crystal & space group & case & method & result & experimental value \\
\hline
RuCo2NiSi8 & P2/m & -1% biaxial strain in the (001) plane & PBE & D(E) averaged from about 0.4 eV below to about 0.4 eV above EF 0.339 states/eV per atom & - \\
BN & F-43m & under biaxial strain of +2% in the (001) plane, other dimensions fixed & LDA & mean high-frequency relative permittivity 4.588; n∞ (orientational average) 2.142; signed birefringence (nε − nω) -0.021 & unstrained BN (hexagonal layered (hBN), P63/mmc): size of the birefringence = 0.9 (single crystal, at 250 nm, optically negative, imaging spectroscopic ellipsometry); unstrained BN (zincblende, F-43m): electronic permittivity = 4.5, refractive index = 2.117 (nominally at 540-590 nm) \\
Ag5CuSn2 & Pm & - & PBEsol & atomic volume 17.5 Å3/atom & - \\
Cs4SnS4 & P-43m & - & mBJ & me* 2.12 m_e & - \\